Q: What does optB88-vdW give for a two-dimensional (2D) nanosheet of TaS2 (R-3m, No. 166) (2 monolayers)?
A: The work function is 5.33 eV.
In experiments on TaS2 (P63/mmc), the work function is 5.6 eV.

Task: estimate the DFT-LDA result for a (010) slab of ordered Zr0.5Ti0.5Ge (Amm2, No. 38) (3.9 Å slab).
Answer: work function 4.14 eV

Q: What does r2SCAN+rVV10 give for the (110) surface of TiVCN (P4/mmm) (6.2 Å film)?
A: The work function is 3.58 eV.

Task: estimate the GGA-PBEsol result for a film, in (0001) orientation, of Pb (~15 Å thick, outermost Pb replaced by Cd).
Answer: work function 3.93 eV

Q: What does GGA-PBEsol give for a film, in (110) orientation, of EuO (~9 Å thick, outermost Eu replaced by Gd)?
A: The work function is 3.13 eV.

Task: estimate the GGA-PBE result for a (110) film of NbC (about 13 Å thick, with W for the outermost Nb).
Answer: work function 4.75 eV

Task: estimate the GGA-PBE result for a sheet of Ta2NiSe5 (Cmcm) (1 layer).
Answer: work function 4.88 eV

Task: estimate the GGA-PBEsol result for a film, in (100) orientation, of ordered RuGe0.5Si0.5 (~10 Å thick, outermost Ge replaced by Pb).
Answer: work function 4.16 eV

Q: What does GGA-PBEsol give for a (11-20) slab of Pd2AuSn2 (P3m1, No. 156) (6.7 Å slab)?
A: The work function is 4.55 eV.

Task: estimate the GGA-PBEsol result for a (100) slab of Zr4CAs4 (I4/mmm, No. 139) (7.0 Å slab).
Answer: work function 4.14 eV

Q: What does r²SCAN give for the (010) surface of TaW2Ge2Si4 (Cm) (6.9 Å film)?
A: The work function is 4.27 eV.

Task: estimate the DFT-LDA result for a (11-20) slab of FePd (R-3m, No. 166) (8.0 Å slab).
Answer: work function 4.61 eV

Task: estimate the GGA-PBE result for a (100) slab of TaWN2 (Imm2, No. 44) (5.8 Å slab).
Answer: work function 4.48 eV

Q: What does RPBE give for a sheet of NbSe2 (P63/mmc) (2 layers)?
A: The work function is 5.46 eV.
In experiments on NbSe2 (P63/mmc), the work function is 5.9 eV.

Q: What does vdW-DF give for a (001) slab of Mg4Sb2O (I4/mmm, No. 139) (21.6 Å slab)?
A: The work function is 4.14 eV.

Task: estimate the GGA-PBEsol result for a (11-20) slab of AgAl (R-3m, No. 166) (7.3 Å slab).
Answer: work function 4.45 eV